Calculated properties

formula & space group & functional & cell volume per atom [Å3/atom] & experimental value \\
\hline
Sc2GeO5 & C2/c & r2SCAN+rVV10 & 12.3 & - \\
TbAuBi$_2$ & P4/nmm & r2SCAN & 26.1 & - \\
rocksalt MgSe & Fm$\bar{3}$m & HSEsol & 20.1 & - \\
Ni2PtGa & P4/mmm & r2SCAN & 12.5 & - \\
Ta$_5$Ge$_3$ & I4/mcm & r2SCAN & 16.5 & - \\
Sc4TiN5 & I4/m & r2SCAN & 10.9 & - \\
Pd$_4$Al & P2$_1$3 & r2SCAN & 14.7 & - \\
HfTiN2 & P63/mmc & r2SCAN & 10.7 & - \\
Cd$_2$Ge$_2$Sb$_3$P & C2 & r2SCAN+rVV10 & 28.6 & - \\
stannite-type Cu$_2$ZnSiTe$_4$ & - & HSE06 & 26.9 & - \\
In$_4$SnTe$_8$ & R3m & HSEsol & 32.9 & - \\
MgGe$_2$O$_3$ & Pnma & r2SCAN & 13.6 & - \\
LiVO3 & R3c & r2SCAN & 9.4 & - \\
LiInGe$_2$O$_6$ & C2/c & r2SCAN & 12.1 & - \\
Mg$_3$ZnS$_4$ & Pmn2$_1$ & r2SCAN & 21.8 & - \\
SrSc$_2$Se$_4$ & Fd$\bar{3}$m & r2SCAN & 28.9 & - \\
Cd$_4$TeSe$_3$ & P$\bar{4}$3m & r2SCAN+rVV10 & 29.9 & - \\
Bi$_2$Te & P$\bar{3}$m1 & r2SCAN+rVV10 & 35.0 & - \\
Ba6Sb3O2 & I4/mmm & rev-vdW-DF2 & 35.2 & - \\
LaRuSi$_3$ & I4mm & PBEsol & 17.7 & - \\
SmAuAs2 & Pnma & r2SCAN & 21.4 & - \\
Th$_2$Se$_5$ & Pbcn & r2SCAN+rVV10 & 24.4 & volume = 24.07 Å³/atom (diffraction) \\
AlSiTe & R$\bar{3}$m & r2SCAN+rVV10 & 27.1 & - \\
SnV$_4$O$_{12}$ & C2 & r2SCAN & 14.7 & - \\